Sr3Bi2 in P-3m1 | HSEsol | mean atomic volume: 39.3 A^3/atom
Si2Ge3 in R3m, at 4.5 GPa | PBEsol | mean atomic volume: 20.5 A^3/atom
SrMnSb in P4/nmm, No. 129, at a pressure of 4.5 GPa | HSE06 | mean atomic volume: 25.6 A^3/atom
C16H11BrO in P21/c, at 3 GPa | PET-OMat-S+D3(BJ) (machine-learned potential) | mean atomic volume: 8.8 A^3/atom [lab value: C16H11BrO (P21/c) at ambient pressure: volume 10.64 Å³/atom (153 K, diffraction)]